{"compound": "rhombohedral Mn6WO12", "space_group": "R-3", "system": "(11-20) surface plane", "method": "r2SCAN", "surface energy γ [J/m2]": 0.57}
{"compound": "hexagonal YCo", "space_group": "P63/mmc", "system": "(30-31) surface plane", "method": "r2SCAN", "work function [eV]": 2.74}
{"compound": "monoclinic BaTi8O16", "space_group": "C2/c", "method": "r2SCAN+U", "elastic shear modulus [GPa]": 43, "Young's modulus E [GPa]": 117}
{"compound": "lanthanum orthoferrite (LaFeO3)", "method": "r2SCAN", "ΔE_f [eV atom⁻¹]": -2.79, "measured": "formation enthalpy -2.801 eV/atom (compiled experimental thermochemistry)"}
{"compound": "tetragonal K5Ag4TbCu4F32", "space_group": "P4", "system": "start: r²SCAN", "method": "derived from DFT (r2SCAN)", "remark": "4f levels left out", "band gap of the r2SCAN starting point for G0W0 [eV]": 1.84}
{"compound": "CaNi2P4", "space_group": "Fddd", "method": "r2SCAN", "volume [A^3/atom]": 16.1}
{"compound": "tetragonal NiPd6Hg5", "space_group": "P4/mmm", "method": "r2SCAN", "ρ [g cm⁻³]": 14.04, "decomposition energy ΔE_d (compound minus competing phases) [meV per atom]": 33, "cohesive energy E_c [eV atom⁻¹]": 2.81, "density of states at the Fermi level [per eV per atom]": 0.32}
{"compound": "Fe8Rh3Pd", "space_group": "P4/nmm", "method": "r2SCAN", "remark": "the magnetic order is undecided", "magnetic moment per atom [μB per atom]": 2.26}